First-principles data

Within DFT-HSE06, tetragonal SrCaZr2O6 in I-42m is found to have a theoretical band gap of 5.39 eV.
orthorhombic CsOsNO3 in Pnma was studied in DFT-HSE06, where its theoretical band gap equals 4.50 eV.
Within DFT-HSE06, a (11-20)-oriented surface of rhombohedral NaAcPo2 in R-3m (d_slab = 9.6 Å) is found to have a theoretical band gap of 1.98 eV.
monoclinic Mg2CdSe3 in Cc was studied in N12-SX, where its theoretical band gap equals 3.00 eV.
Within HISS, the (11-20) surface of MgHf2C in R3m (8.1 Å film) is found to have a theoretical band gap of 0.00 eV.
Within DFT-HSE06, trigonal Ba2Sr2Zn3F14 in P3 is found to have a theoretical band gap of 7.34 eV.
Within DFT-r2SCAN, Pd4Cu in I4/mmm is found to have a theoretical band gap of 0.00 eV.
Within HSE06+D3(BJ), a 2D sheet of orthorhombic InGaS3 in Cmc2_1 (thickness 1 layer) is found to have a theoretical band gap of 3.18 eV. Experimentally, bulk InGaS3 (P61) has a band gap of 2.73 eV (imaging spectroscopic ellipsometry).
The (11-20) surface of SrZrPI in R3m (4.0 Å film) was studied in HSE12s, where its theoretical band gap equals 0.17 eV.
A (101)-oriented surface of tetragonal TiNb2B2 in P4/mbm (d_slab = 11.5 Å) was studied in DFT-r2SCAN, where its theoretical band gap equals 0.00 eV.
A (001)-oriented surface of perovskite SmVO3 (d_slab = 5.4 Å) was studied in PBEsol+SOC, where its theoretical band gap equals 0.00 eV.
Sr2SiO4 in Fddd was studied in DFT-r2SCAN, where its theoretical band gap equals 4.65 eV.
A (100)-oriented surface of tetragonal Li2BaSiTe4 in I-42m (d_slab = 7.5 Å) was studied in SOGGA, where its theoretical band gap equals 1.70 eV.
orthorhombic PbInGaO4 in Imma was studied in DFT-PBEsol, where its theoretical band gap equals 1.53 eV.
A (101)-cut slab of BaSr2In3 (≈8-Å-thick layer, film plane {310} in the underlying cubic frame, outermost In exchanged for Ga) was studied in DFT-r2SCAN, where its theoretical band gap equals 0.00 eV.
A (10-10)-oriented surface of hexagonal ScV2B6 in P6/mmm (d_slab = 9.1 Å) was studied in DFT-HSE06, where its theoretical band gap equals 0.00 eV.